NbCaSi$_{2}$O$_{7}$ (C2) | r²SCAN and HSE06 | high-frequency relative permittivity: 3.26 | ε$_{ion}$: 7.41 | refraction index: 1.81 | birefringence Δn: 0.031 | reflectance R (hν < E$_{g}$): 0.082 | electronic polarizability α$_{e}$: 13.7 Å³ per formula unit
TeO2 (Ima2) | r2SCAN | high-frequency relative permittivity: 4.47 | ε$_{ion}$: 11.8 | refraction index: 2.12 | birefringence Δn: 0.373 | reflectance R (hν < E$_{g}$): 0.128 | electronic polarizability α$_{e}$: 6.50 Å³ per formula unit [lab value: TeO2 (P41212): refractive index = 2.27 (at 633 nm); TeO2 (alpha, tetragonal paratellurite, P41212): electronic permittivity = 5.38 (single crystal, along c, 300 K, FT-IR reflectance); TeO2 (tellurite, Pbca): size of the birefringence = 0.35 (single crystal, at 671 nm)]
Li$_{3}$GdB$_{2}$O$_{6}$ (P2$_{1}$/c) | HSE06 | high-frequency relative permittivity: 2.75 | refraction index: 1.66 | birefringence Δn: 0.066 | reflectance R (hν < E$_{g}$): 0.061 | electronic polarizability α$_{e}$: 11.0 Å³ per formula unit
KClO$_{3}$ (Pnma) | HSE06 | high-frequency relative permittivity: 2.19 | refraction index: 1.48 | birefringence Δn: 0.076 | reflectance R (hν < E$_{g}$): 0.037 | electronic polarizability α$_{e}$: 5.77 Å³ per formula unit [lab value: KClO3 (P21/m): size of the birefringence = 0.115 (at 589 nm); KClO3 (monoclinic, P21/m): refractive index = 1.409 (at 589 nm, lower of two listed indices)]
MgInTiS4 (Imma) | r²SCAN+U and HSE06 | high-frequency relative permittivity: 5.95 | ε$_{ion}$: 6.35 | refraction index: 2.44 | birefringence Δn: 0.104 | reflectance R (hν < E$_{g}$): 0.175 | electronic polarizability α$_{e}$: 22.3 Å³ per formula unit
RuBiCaO$_{6}$ (P$\bar{3}$1c) | HSE06 | high-frequency relative permittivity: 5.79 | refraction index: 2.41 | birefringence Δn: 0.752 | reflectance R (hν < E$_{g}$): 0.170 | electronic polarizability α$_{e}$: 18.1 Å³ per formula unit
strontium lanthanum tungsten oxide (Sr2LaWO6) (C2/m) | r²SCAN+U and HSE06 | high-frequency relative permittivity: 4.29 | ε$_{ion}$: 31.9 | refraction index: 2.07 | birefringence Δn: 0.068 | reflectance R (hν < E$_{g}$): 0.122 | electronic polarizability α$_{e}$: 18.8 Å³ per formula unit
CuVO$_{7}$Se$_{2}$ (P2$_{1}$/c) | HSE06 | high-frequency relative permittivity: 3.72 | refraction index: 1.93 | birefringence Δn: 0.205 | reflectance R (hν < E$_{g}$): 0.101 | electronic polarizability α$_{e}$: 16.3 Å³ per formula unit
NbY$_{3}$O$_{7}$ (C222$_{1}$) | r2SCAN | high-frequency relative permittivity: 4.37 | ε$_{ion}$: 22.9 | refraction index: 2.09 | birefringence Δn: 0.042 | reflectance R (hν < E$_{g}$): 0.125 | electronic polarizability α$_{e}$: 18.5 Å³ per formula unit
spinel ZnY$_{2}$Se$_{4}$ | HSE06 | high-frequency relative permittivity: 6.39 | refraction index: 2.53 | birefringence Δn: 0.000 | reflectance R (hν < E$_{g}$): 0.187 | electronic polarizability α$_{e}$: 28.5 Å³ per formula unit
Cu$_{2}$Bi$_{2}$O$_{2}$TeSe (P4mm) | r2SCAN | high-frequency relative permittivity: 14.7 | ε$_{ion}$: 105 | refraction index: 3.83 | birefringence Δn: 0.334 | reflectance R (hν < E$_{g}$): 0.343 | electronic polarizability α$_{e}$: 28.9 Å³ per formula unit
La$_{10}$S$_{19}$ (P4$_{2}$/n) | HSE06 | high-frequency relative permittivity: 6.85 | refraction index: 2.62 | birefringence Δn: 0.093 | reflectance R (hν < E$_{g}$): 0.200 | electronic polarizability α$_{e}$: 109 Å³ per formula unit